First-principles data

When rhombohedral chromium(III) chloride is calculated with rVV10, the maximum spin magnetic moment on a single atom is 2.584 μ_B. When it is measured, the ordered moment is 2.86 μB (single crystal, for Cr, 5.5 K, single-crystal neutron diffraction).

When a (11-20)-oriented surface of Al<sub>2</sub>AsSb [P3m1, no. 156] (6.3 Å thick film) is calculated with GGA-PBEsol, the EA is 4.6 eV.

When a (111)-oriented film of gold (Au) (approx. thickness 9 Å, In instead of the outermost Au) is calculated with revPBE, the E<sub>vac</sub> − E<sub>F</sub> is 4.0 eV.

When RhCo [P-6m2, no. 187] is calculated with GGA-PBE, the magnetic moment is 1.3 μ_B/atom.

When a (010)-oriented surface of GeSi<sub>2</sub>N<sub>4</sub> [P2<sub>1</sub>/m, no. 11] (4.5 Å thick film) is calculated with DFT-LDA (remark: doubtful: it includes the strain energy of another functional's geometry), the surface formation energy is 3.0 J/m2.

We ran GGA-PBEsol on a (010)-oriented surface of NbPt<sub>2</sub> [Immm, no. 71] (4.0 Å thick film) and found that its surface formation energy is 2.9 J/m2.

When ω-Zr [P6/mmm] is calculated with GGA-PBE, the volume per atom is 23 A^3/atom. In the lab, Zr (Im-3m) shows a volume of 23.72 Å³/atom (diffraction).

We ran DFT-LDA on a (110)-oriented surface of LaMgSi [I4<sub>1</sub>md, no. 109] (4.6 Å thick film) and found that its average nearest-neighbor distance is 2.697 Å, its slab thickness between the outermost nuclei is 2.859 Å and its separation of the closest pair of atoms is 2.565 Å.

When CuGaSSe [Cc, no. 9] is calculated with PET-OMAD-S (machine-learned potential) (remark: without LO-TO splitting), the highest Γ-point phonon frequency is 331 cm-1.

We ran HSE06@PBE on a W dopant on a Mo site (W<sub>Mo</sub>) (site 2 of 4) in Mo<sub>4</sub>Se<sub>5</sub>S<sub>3</sub> [Cm, no. 8] (substitution level 1/8) and found that its calculated largest spacing between adjacent energy levels near the Fermi level is 1.372 eV and its calculated occupied-unoccupied gap is 1.372 eV.

We ran GGA-PBE on a (11-20)-oriented surface of PbSbAsO<sub>6</sub> [P312, no. 149] (7.8 Å thick film) and found that its IP is 7.2 eV.

We ran revPBE on ZnAuGe2 [Pmn21] and found that its DOS near E<sub>F</sub> (about ±0.2 eV) is 0.408 states/eV per atom.

When CoAgAl<sub>4</sub> [R-3m, no. 166] is calculated with GGA-PBE, the C33 is 122.4 GPa and the C44 is 35.66 GPa.

We ran HSE06@PBE on a (100)-oriented surface of t-hafnium oxide (19.5 Å thick film) (remark: doubtful: the k-points may have missed a band edge, or a crossing of bands) and found that its calculated band gap is 5.4 eV. Experiment gives bulk HfO2 (phase not stated) a band gap of 5.68 eV (approximate value).

We ran r²SCAN on a (010)-oriented surface of CuAl<sub>3</sub> [R-3m, no. 166] (7.0 Å thick film) and found that its E<sub>vac</sub> − E<sub>F</sub> is 4.2 eV.

We ran r²SCAN+rVV10 on a two-dimensional (2D) nanosheet of WMo<sub>3</sub>O<sub>12</sub> [Amm2, no. 38] (1 monolayer) and found that its cleavage energy E<sub>cl</sub> is 0.4 J/m2.